{"formula": "RuRh4Al5", "sg": "No. 123", "case": "Ag replacing Ru (Ag(Ru)), 1 in 4", "xc": "HSE03", "near-Fermi-level density of states (DOS, window half-width ≈ 0.4 eV) [states/eV per atom]": 0.181}
{"formula": "Ta2MoGa", "sg": "No. 123", "xc": "r2SCAN+SOC", "near-Fermi-level density of states (DOS, window half-width ≈ 0.2 eV) [states/eV per atom]": 0.570, "average electron speed at the Fermi level [10⁵ m/s]": 3.598}
{"formula": "CaHgO2(11-20)", "sg": "No. 194", "case": "5.3 Å film", "xc": "HISS", "calculated lowest direct bandgap [eV]": 4.316}
{"formula": "wolframite-type gallium orthotantalate", "xc": "B3PW91", "calculated band gap [eV]": 5.42, "expt.": "band gap 4.61 eV (powder, diffuse reflectance)"}
{"formula": "strontium selenite (SrSeO3)", "sg": "No. 11", "case": "(100) face, 4.2 Å film", "xc": "PBEsol", "calculated lowest direct bandgap [eV]": 3.865}
{"formula": "Cd7Se5Te2", "sg": "No. 160", "case": "Hg replacing Cd (Hg(Cd)) (site 7 of 7), 1 in 21", "xc": "r²SCAN", "unit-cell edge length a [Å]": 4.425, "lattice parameter c [Å]": 75.84, "mean dopant–neighbour distance over the 4 closest atoms [Å]": 2.741, "volumetric strain based on volume per atom [%]": 0.116}
{"formula": "Pt2Te3", "sg": "No. 166", "case": "Ga replacing Pt (Ga(Pt)) (next to 6 Te), 25% Ga", "xc": "LAK", "near-Fermi-level density of states (DOS, window half-width ≈ 0.4 eV) [states/eV per atom]": 0.414}
{"formula": "SnZrBr6", "sg": "No. 12", "case": "atomically thin sheet, 2 layers", "xc": "HSE06+D3", "remark": "doubtful", "orientationally averaged effective hole mass (harmonic average) [mₑ]": 0.285}
{"formula": "YInSe2(11-20)", "sg": "No. 160", "case": "6.1 Å film", "xc": "PBEsol", "surface energy [J m-2]": 0.62}
{"formula": "discandium carbide (Sc2C)", "sg": "No. 164", "case": "Fe replacing Sc (Fe(Sc)), 1 in 18", "xc": "rSCAN", "remark": "doubtful: the cells may be in different spin or electronic states, so their differences needn't come from the stated change", "near-Fermi-level density of states (DOS, window half-width ≈ 0.4 eV) [states/eV per atom]": 0.563}
{"formula": "SrPd2ZnAl(100)", "sg": "No. 119", "case": "4.2 Å film", "xc": "rev-vdW-DF2", "calculated band gap [eV]": 0.00}
{"formula": "Y3PtPd2In3(10-10)", "sg": "No. 189", "case": "13.1 Å film", "xc": "HSE06", "calculated band gap [eV]": 0.00}
{"formula": "mercury polonide (HgPo)", "sg": "No. 152", "xc": "HSE06", "calculated max. energy gap near EF [eV]": 0.607, "calculated HOMO-LUMO energy gap ΔEHL [eV]": 0.607}
{"formula": "Ta2WGe6", "sg": "C222", "xc": "MACE-MPA-0 (machine-learned potential)", "cell volume per atom [Å^3/atom]": 15.9}
{"formula": "ordered YTe0.5S0.5", "sg": "No. 160", "case": "Se replacing Te (Se(Te)), 1 in 13", "xc": "HSE06", "remark": "doubtful: it includes the strain energy of another functional's geometry", "substitution energy E_sub [eV]": -0.62}
{"formula": "Li2Nb2Se3S", "sg": "No. 156", "xc": "r2SCAN+D3(BJ)-ATM", "conduction-band effective mass [mₑ]": 0.55}